DFT results

MACE-MPA-0 (machine-learned potential) gives LaNbO₄ (lanthanum niobate) (P2/c) an enthalpy of formation of -3.27 eV per atom.
LDA gives In₂S₃ (indium sulfide) (R3̄c) (remark: doubtful: it includes the strain energy of another functional's geometry) an enthalpy of formation of -0.70 eV per atom. Experiment gives In2S3 (I41/amd) a formation enthalpy of -355.8 kJ/mol (298 K).
GGA-PBEsol gives KTl₂Li₃I₃Br₃ (Cm) an enthalpy of formation of -1.29 eV per atom.
optB88-vdW predicts that an ultrathin sheet of TiS₂ (titanium disulfide) (P3̄m1) (1 monolayer) has an enthalpy of formation of -1.54 eV per atom.
LDA gives GaNbS₂Se₂ (Pm) (remark: doubtful: it includes the strain energy of another functional's geometry) an enthalpy of formation of -0.67 eV per atom.
revPBE gives CoGa₃ (P4₂/mnm) an enthalpy of formation of -0.22 eV per atom. In experiments on CoGa3 (P42/mnm), the formation enthalpy is -117.6 kJ/mol (powder, 298 K, direct synthesis calorimetry).
GGA-PBEsol predicts that GaScO₃ (Cm) (remark: doubtful) has an enthalpy of formation of -2.69 eV per atom.
GGA-PBE gives Li₂Pd₄BiAsO₈ (P4mm) an enthalpy of formation of -0.99 eV per atom.
LDA predicts that ScInAl₂N₄ (Pm) (remark: doubtful: it includes the strain energy of another functional's geometry) has an enthalpy of formation of -1.36 eV per atom.
MACE-MPA-0 (machine-learned potential) predicts that LaAgOS (lanthanum silver oxysulfide) (P4/nmm) has an enthalpy of formation of -2.09 eV per atom.
PBE+D3(BJ) predicts that W3MoS7Te (Cm) has an enthalpy of formation of -0.84 eV per atom.
PET-MAD-S 1.6 (machine-learned potential) gives Mg₃Zn₂CdS₃Se₃ (Cm) an enthalpy of formation of -1.20 eV per atom.
PET-OMAD-S (machine-learned potential) predicts that Li₆CuAl (P6̄m2) has an enthalpy of formation of 0.00 eV per atom.
GGA-PBEsol predicts that TaNbVN₃ (Amm2) has an enthalpy of formation of -1.33 eV per atom.
GGA-PBEsol predicts that Sr₃AlN₃ (P6₃/m) has an enthalpy of formation of -0.91 eV per atom.
GGA-PBEsol predicts that Hf₂PbSiO₈ (I4̄m2) (remark: doubtful) has an enthalpy of formation of -2.62 eV per atom.
GGA-PBE predicts that Ta₂MoN₃ (R32) has an enthalpy of formation of -1.08 eV per atom.
PBE+D3(BJ) gives ordered Sr₀.₅Ca₀.₅Mg₂ (P6₃mc) (remark: doubtful: it includes the strain energy of another functional's geometry) an enthalpy of formation of -0.09 eV per atom.
LDA gives Ga₂AlAs₃ (P3m1) (remark: doubtful: it includes the strain energy of another functional's geometry) an enthalpy of formation of -0.36 eV per atom.
optB88-vdW gives WTiMoS₆ (Cm) (remark: doubtful: it includes the strain energy of another functional's geometry) an enthalpy of formation of -1.14 eV per atom.
GGA-PBEsol gives Ti2TaNbNi4Al8 (Fmm2) an enthalpy of formation of -0.31 eV per atom.
GGA-PBEsol predicts that Al₂PO₅ (P1̄) has an enthalpy of formation of -2.59 eV per atom.
r²SCAN predicts that K₄AgAuBi₂ (C2/m) (remark: doubtful: it includes the strain energy of another functional's geometry) has an enthalpy of formation of -0.47 eV per atom.
MACE-MPA-0 (machine-learned potential) gives WCr2Si6 (C222) an enthalpy of formation of -0.32 eV per atom.
r²SCAN gives Ag₂In₃ (P3̄m1) an enthalpy of formation of 0.00 eV per atom.
GGA-PBE predicts that Hf5Zr3Si8 (C2) has an enthalpy of formation of -0.86 eV per atom.
r²SCAN predicts that Na4AgAu3Te2Se2 (Fmm2) has an enthalpy of formation of -0.56 eV per atom.
r2SCAN+rVV10 gives corundum-type gallium oxide (remark: doubtful: it includes the strain energy of another functional's geometry) an enthalpy of formation of -2.17 eV per atom. In experiments on Ga2O3 (C2/m), the formation enthalpy is -1083.3 kJ/mol (298 K).
r²SCAN predicts that BaSr₂CdFe₂O₆ (Cm) (remark: doubtful: it includes the strain energy of another functional's geometry) has an enthalpy of formation of -2.14 eV per atom.
LDA gives Ta₂O₅ (tantalum pentoxide) (Cmmm) an enthalpy of formation of -3.19 eV per atom. In experiments on Ta2O5 (β), the formation enthalpy is -489 kcal/mol, or -3.029 eV/atom (powder, 298.15 K, combustion bomb calorimetry).
AM05 gives Ge3Si (P-4m2) (remark: doubtful: it includes the strain energy of another functional's geometry) an enthalpy of formation of 0.02 eV per atom.
r2SCAN+D3(BJ) predicts that an ultrathin sheet of ordered SnS₀.₅Se₁.₅ (P2₁/m) (1 monolayer) has an enthalpy of formation of -0.39 eV per atom.